Simulation summary

Experiment gives USi2 (I41/amd) a formation enthalpy of -131 kJ/mol (direct-reaction calorimetry). At the vdW-DF2 level, tetragonal uranium disilicide shows an energy of formation of -0.21 eV per atom.
Experimentally, ZnSiP2 (I-42d) has a static permittivity of 11.52 (average over crystal directions). According to r2SCAN, chalcopyrite ZnSiP2 [I-42d] has a static permittivity of 11.1.
Experimentally, CoAs3 (Im-3) has a band gap of 0.25 eV (thermal gap, approximate). According to vdW-DF3-opt2, skutterudite cobalt triarsenide [Im-3, #204] has a calculated band gap of 0.00 eV.
Experiment gives Zr5Si3 (P63/mcm) a formation enthalpy of -614.2 kJ/mol, or -0.7957 eV/atom (hexagonal). At the PBE level, D88 Zr5Si3 shows an energy of formation of -0.83 eV per atom.
Measurements on ZrGeTe4 (Cmc21) find an optical gap of 0.5 eV (roughly, an indirect gap, at room temperature, from a Tauc plot, on bulk flakes). At the BEEF-vdW level, ZrGeTe4 [Cmc2_1, #36] shows a calculated band gap of 0.39 eV.
According to r2SCAN+D4, hafnium indium carbide MAX phase [P6_3/mmc, #194] has an energy of formation of -0.83 eV per atom.
In experiments on CaSi2B2O8 (Pnma), the volume is 10.45 Å³/atom (298 K, diffraction). At the r2SCANh level, danburite (CaSi2B2O8) shows a volume of 10.4 Å³ per atom.
According to r2SCAN+D4, CsHoZnTe3 [Cmcm, #63] has an energy of formation of -1.30 eV per atom.
As measured, KYbSiS4 (P21) has a = 6.316, b = 6.557, c = 8.571 Å (single crystal, 298 K, single-crystal X-ray diffraction, on the paper's own axes). According to optB86b-vdW, KYbSiS4 [P2_1, #4] has a lattice constant a of 6.392 Å, a lattice constant b of 6.475 Å, a lattice constant c of 8.515 Å and a cell angle β of 108.22 degrees.
Experiment gives MgCr2O4 (Cmcm) a = 2.851, b = 9.489, c = 9.679 Å (powder, X-ray diffraction, on the paper's own axes). According to B3LYP, magnesium chromite [Cmcm, #63] has a lattice constant a of 2.868 Å, a lattice constant b of 9.552 Å and a lattice constant c of 9.748 Å.
In experiments on K2B4O7 (phase not stated), the formation enthalpy is -2.658 eV/atom (polycrystal, 298 K, solution calorimetry). At the LAK level, potassium tetraborate [P-1, #2] shows an energy of formation of -2.54 eV per atom.
As measured, NaCl (Fm-3m) has a volume of 22.43 Å³/atom (diffraction). According to revTPSS, rocksalt sodium chloride [Fm-3m, #225] has a volume of 22.6 Å³ per atom.
Experimentally, SrCO3 (Pnma) has a = 6.027, b = 5.107, c = 8.414 Å (diffraction, on the paper's own axes). According to PBEsol, strontianite (strontium carbonate) [Pnma, #62] has a lattice constant a of 5.958 Å, a lattice constant b of 5.090 Å and a lattice constant c of 8.389 Å.
Experiment gives BaS (Fm-3m) a smallest direct gap of 3.94 eV (NaCl type, single crystal, 2 K, direct gap at X point). At the revTPSS level, rocksalt barium sulfide shows a calculated least direct gap of 2.37 eV.
In experiments on PdSn2 (I41/acd), a = 6.491, c = 24.353 Å (diffraction). At the vdW-DF3-opt2 level, α-PdSn2 shows a lattice constant a of 6.546 Å and a lattice constant c of 24.666 Å.
In experiments on CoP3 (Im-3), the volume is 14.33 Å³/atom (diffraction). At the revPBE level, CoP3 [Im-3] shows a volume of 14.6 Å³ per atom.
According to vdW-DF2, perovskite rubidium cobalt fluoride (remark: in its own antiferromagnetic order) has a net moment of 0.00 μB per atom.
In the lab, GaP (F-43m) shows a longitudinal speed of sound of 6.3 km/s, a transverse speed of sound of 3.75 km/s and a Debye temperature of 446 K (300 K). At the rev-vdW-DF2 level, zincblende gallium phosphide shows a longitudinal speed of sound of 6.01 km/s, a transverse speed of sound of 3.55 km/s and a Debye temperature of 424 K.
In the lab, RuS2 (Pa-3) shows a volume of 14.72 Å³/atom (diffraction). According to r2SCAN+D3, pyrite-type RuS2 [Pa-3] has a volume of 14.7 Å³ per atom.
When GaAs (F-43m) is measured, the bulk modulus is 78 GPa (single crystal, undoped, ultrasound). At the PBE level, ZB gallium arsenide shows a bulk modulus of 61 GPa.
As measured, EuRu4Sb12 (Im-3) has a saturation moment per atom of 0.429 μB (filled skutterudite, single crystal, printed per Eu). At the PBE level, filled skutterudite EuRu4Sb12 shows a net moment of 0.38 μB per atom.
Experiment gives SeCl4 (C2/c) a formation enthalpy of -188.3 kJ/mol (298 K). According to rev-vdW-DF2, selenium tetrachloride [C2/c, #15] has an energy of formation of -0.51 eV per atom.
Experimentally, Ta2NiS5 (Cmcm) has a band gap of 0.27 eV (orthorhombic layered Cmcm, single crystal, infrared spectroscopy). According to OFR2, tantalum nickel sulfide [Cmcm, #63] has a calculated band gap of 0.00 eV.
In experiments on CePt (Cmcm), the volume is 23.78 Å³/atom (diffraction). According to HSEsol, CePt [Cmcm, #63] has a volume of 23.8 Å³ per atom.
When GeS2 (P21/c) is measured, the formation enthalpy is -0.431 eV per atom (at 298 K, by fluorine bomb calorimetry). According to PET-MAD (a learned potential that was trained on r2SCAN), at its own relaxed structure and not DFT's, orthorhombic GeS2 [Fdd2] has an energy of formation of -0.40 eV per atom.
Experiment gives SrCl2 (Fm-3m) a formation enthalpy of -828.4 kJ/mol, or -2.862 eV/atom (298 K). At the RPBE level, fluorite-type SrCl2 [Fm-3m] shows an energy of formation of -2.45 eV per atom.
At the BLYP level, diaspore (aluminum oxyhydroxide) shows an elastic constant C33 of 219 GPa, an elastic constant C44 of 88.9 GPa and an elastic constant C66 of 111 GPa.
Measurements on HfAl2 (P63/mmc) find a = 5.244 Å (MgZn2 type (C14)). At the vdW-DF3-opt2 level, C14 HfAl2 [P6_3/mmc, #194] shows a lattice constant a of 5.224 Å and a lattice constant c of 8.657 Å.
Experimentally, Zn2Mo3O8 (P63mc) has a = 5.759, c = 9.903 Å (diffraction). At the PBEsol level, Zn2Mo3O8 [P6_3mc, #186] shows a lattice constant a of 5.744 Å and a lattice constant c of 9.915 Å.
Experiment gives Ti2InC (P63/mmc) a bulk modulus of 148 GPa (211 MAX phase, hexagonal, powder, 300 K, high-pressure synchrotron XRD in DAC). At the r2SCANh level, Ti2InC [P6_3/mmc, #194] shows a bulk modulus of 144 GPa.
According to B3LYP, Pb3(B3O7)(NO3) [Pnma, #62] (structure from r2SCAN relaxation) has a calculated band gap of 4.82 eV.
Experiment gives Na2Ti3O7 (P21/m) a formation enthalpy of -3489.5 kJ/mol (298 K). According to revPBE+D3, Na2Ti3O7 [P21/m] has an energy of formation of -2.71 eV per atom.